How well do first-principles methods describe Gd(NO3)3·6H2O (P-1)?

Volume
- calculated, r2SCAN+rVV10: 9.43 Å³/atom
- measured: 9.97 Å³/atom (173 K, diffraction)

Density
- calculated, r2SCAN+rVV10: 2.56 g/cm³
- measured: 2.33 g/cm³
- measured: 2.322 g/cm³ (triclinic)
- measured: 2.332 g/cm³

Formation energy
- calculated, r2SCAN+rVV10: -1.092 eV/atom
- measured: -3038 kJ/mol for Gd(NO3)3(H2O)6, or -1.016 eV/atom (formation enthalpy, triclinic)
- measured: -3059.8 kJ/mol for Gd(NO3)3(H2O)6, or -1.023 eV/atom (formation enthalpy, hexahydrate)